First-principles data

| Formula | Symmetry | Functional | B0 [GPa] | measured |
|---|---|---|---|---|
| RbAlSi | P-6m2 | PBEsol | 33 | - |
| Ta3Zn | Pm-3n | HSE06 | 184 | - |
| Zr4CN3 | P-3m1 | PET-OMat-S (machine-learned potential) | 227 | - |
| La2CuAgPt4Zn4 | P2/m | PBEsol | 138 | - |
| LiSbS | P21/m | vdW-DF3-opt2 | 31 | - |
| Y2ScInO | P4/mmm | PBEsol | 94 | - |
| Rh3CuGa2 | P-3m1 | PET-OMat-S (machine-learned potential) | 184 | - |
| HfPtNiIn | F-43m | PBEsol | 176 | - |
| BaSrZrPdO6 | F-43m | MACE-MPA-0+D3(BJ) (machine-learned potential) | 144 | - |
| AgCu5 | P4/mmm | PBEsol | 156 | - |
| Ta2GaB | R3m | PET-OMAD-S (machine-learned potential) | 170 | - |
| LaYGaSn | Amm2 | PBEsol | 65 | - |
| Sr2H2O2ClBr | P3m1 | SevenNet-0 (machine-learned potential) | 32 | - |
| ordered Hg0.75Zn0.25Se | I-42m | PBEsol | 55 | - |
| CrSi2 | Fddd | GAM | 277 | CrSi2 (P6222): bulk modulus = 172 GPa (single crystal) |
| AgNi2InSb | P3m1 | PBEsol | 122 | - |